Calculations on an interstitial hydrogen atom in BeZnGe2N4 (space group I-4) with r²SCAN with HSE06 band edges yield an ε(+1/−1) − Ev of 3.16 eV and an Ec − ε(+1/−1) of 0.67 eV.
With r²SCAN+rVV10, we obtain for In2S3 (space group C2/m) an atomic volume of 25.3 Å³ per atom. Experimentally, In2S3 (R-3c) has a volume of 21.83 Å³/atom (diffraction).
Calculations on tellurium-site fluorine in Al2Ag2Te3Se (space group C2) (Wyckoff position 2a at (0, 0.71, 0), chemical potentials most favourable to the defect) with r²SCAN+rVV10 with HSE06 band edges yield a formation energy with the Fermi level at midgap of 2.31 eV.
Calculations on the (101) facet of VCrMg6O8 (space group P4/mmm) (terminated by Mg2O2 over MgCrO2) with r²SCAN yield a work function of 2.34 eV.